DFT results

HSE06 predicts that orthorhombic AlYSe3 in Ama2, no. 40 has a computed minimum vertical gap between the valence and conduction bands of 2.72 eV, a computed band gap with SOC of 2.61 eV and a computed smallest direct gap including spin–orbit coupling (SOC) of 2.61 eV.
HSE06 gives Gd2Sn2O7 in Fd-3m a computed minimum vertical gap between the valence and conduction bands of 4.53 eV and a computed band gap with SOC of 4.52 eV. In the lab, it shows a band gap of 4.9 eV (experimental value quoted from Pei et al.).
HSE06 predicts that monoclinic FeNiMgLaO6 in Pc, no. 7 has a computed minimum vertical gap between the valence and conduction bands of 0.80 eV.
HSE06 predicts that tetragonal MnCs3Cl5 in I4/mcm, no. 140 has a computed minimum vertical gap between the valence and conduction bands of 5.80 eV.